Computed values

We ran GW (G₀W₀@PBE) on NbTaO5 [Pm] and found that its calculated energy band gap is 2.95 eV.

When ordered W0.5Mo0.5N [C2/m] (uniaxial strain ∥ [010]: +0.8%) is calculated with vdW-DF-cx, the calculated energy band gap is 0.00 eV.

We ran HSE06@PBE on HfZr3S8 [P1] and found that its calculated energy band gap is 1.76 eV.

We ran PBEsol on SnNi2Sc2Te [R3m] and found that its calculated energy band gap is 0.19 eV.

When Ti2FeS2Se2 [C2/m] is calculated with revPBE, the calculated energy band gap is 0.00 eV.

We ran HSEsol on Mn4Na4PAs3 [Pmm2] (magnetic ordering: ferromagnetic) and found that its calculated energy band gap is 0.00 eV.

When Ga2PSb [R3m] (at 8 GPa) is calculated with LDA, the calculated energy band gap is 0.00 eV.

When cinnabar-type HgSe [P3221] (+1% biaxial strain in the (0001) plane) is calculated with LDA, the calculated energy band gap is 0.56 eV. When unstrained HgSe (F-43m) is measured, the band gap is 0.0 eV (zero-gap material).

We ran PBEsol on hexagonal La2O3 [P-3m1] (uniaxial strain ∥ [11-20]: +2%) and found that its calculated energy band gap is 3.71 eV. In experiments on unstrained La2O3 (P-3m1), the band gap is 6.0 eV (indirect, approximate).

We ran RPBE on LuSbAs [C2] (uniaxial strain ∥ [010]: +3%) and found that its calculated energy band gap is 0.00 eV.

When emplectite (BiCuS2) is calculated with PBE, the calculated energy band gap is 0.49 eV. As measured, BiCuS2 (Pnma) has a band gap of 1.65 eV (approximate value).

We ran HSE06 on SiGe3O8 [C2] (+2% uniaxial strain along [010], other dimensions held) and found that its calculated energy band gap is 5.78 eV.

When ZnHgCdTe3 [P3m1] is calculated with PBE+D3(BJ), the calculated energy band gap is 0.30 eV.

When PbSi7C8 [P3m1] (P = 5 GPa) is calculated with WC, the calculated energy band gap is 0.00 eV.

We ran GFN1-xTB (tight binding) on ordered W0.5Mo0.5Se2 [P-6m2] (biaxially strained by +1.5% in the (0001) plane) and found that its calculated energy band gap is 0.85 eV. Measurements on W0.5Mo0.5Se2 (monolayer, P63/mmc) find an optical gap of 1.57 eV (monolayer, 300 K, photoluminescence).

We ran HSE06@PBE on AlGaO3 [R32] (biaxially strained by -3.6% in the (10-10) plane) and found that its calculated energy band gap is 5.79 eV. In experiments on AlGaO3 (alloy, R-3c), the band gap is 6.45 eV (film, XPS energy-loss onset).

When Y2ScGaN4 [P4mm] is calculated with r2SCAN, the calculated energy band gap is 0.81 eV.

When Ir2PtTiSi4 [Pm] is calculated with PBE, the calculated energy band gap is 0.00 eV.

When ZrTe2 [P-3m1] (lattice fixed to that of TiTe2) is calculated with LDA, the calculated energy band gap is 0.00 eV.

When a sheet of GaS (on the lattice of GaSe) is calculated with PBEsol, the calculated energy band gap is 1.53 eV.

When AlGa5N6 [R3] is calculated with r²SCAN+D3(BJ), the calculated energy band gap is 2.87 eV.

When cubic ZrBaO3 is calculated with GW (G₀W₀@PBEsol), the calculated energy band gap is 4.68 eV. Experimentally, it has a band gap of 5.02 eV (powder, diffuse reflectance).

When ordered CdS0.5Se0.5 [P3m1] (uniaxial strain ∥ [0001]: +1%) is calculated with HSE06, the calculated energy band gap is 1.76 eV.

When 10H-ZnS [P63mc] is calculated with PBEsol, the calculated energy band gap is 2.10 eV. In the lab, ZnS (sphalerite, F-43m) shows a band gap of 3.6 eV (at Γ).